How well do first-principles methods describe C6H12ClNO3 (P21)?

Volume. Calculations give 8.49 Å³/atom with r2SCAN+rVV10. In the lab it is 8.79 Å³/atom (90 K, diffraction).